crystal & space group & system & method & remark & result & experiment \\
\hline
ordered In$_{0.125}$Ga$_{0.875}$Se & No. 156 & neutral indium on the gallium site (site 7 of 7), 48-atom host supercell, chemical potentials taken from the elemental phases & PBE+D3(BJ) & - & formation energy 0.2 eV & - \\
In$_2$Ga$_5$As$_7$ & No. 1 & neutral indium vacancy (site 2 of 2), 28-atom host supercell, chemical potentials taken from the elemental phases & PBE+D3(BJ) & doubtful: it includes the strain energy of another functional's geometry & formation energy 3.3 eV & - \\
Hf$_7$ZrCN$_7$ & No. 1 & neutral nitrogen vacancy (site 5 of 7), 32-atom host supercell, chemical potentials taken from the elemental phases & DFT-PBE & doubtful: it includes the strain energy of another functional's geometry & formation energy 3.6 eV & - \\
Cd$_2$Ag$_2$AsPO$_8$ & No. 38 & - & DFT-r2SCAN & - & electron effective mass 0.32 electron masses & - \\
LaNbO4 & I41/a & Sn substituting for Nb, 1 in 4 & AM05 & doubtful & net spin moment of the cell 0.005 μB; largest spin moment on one atom 0.001 μB & - \\
HfTi$_2$N$_3$ & No. 71 & - & DFT (LDA) & doubtful: it includes the strain energy of another functional's geometry & formation energy -2.1 eV per atom & - \\
Ga$_2$ScInO$_6$ & No. 146 & - & DFT-PBEsol & - & formation energy -2.2 eV per atom & - \\
face-centered cubic Sr & - & - & SevenNet-l3i5 (machine-learned potential) & - & volume 55 Å³ per atom & volume 56.32 Å³/atom (diffraction) \\